Simulation summary

| crystal | functional | maximum spin magnetic moment on a single atom [Bohr magnetons] | largest orbital moment magnitude on any atom [Bohr magnetons] | experimental value |
|---|---|---|---|---|
| perovskite CuSeO₃ | PBEsol+SOC | 0.578 | 0.057 | CuSeO3 (monoclinic, P21/c): ordered moment 0.73 μB (for Cu, 1.5 K, neutron diffraction) |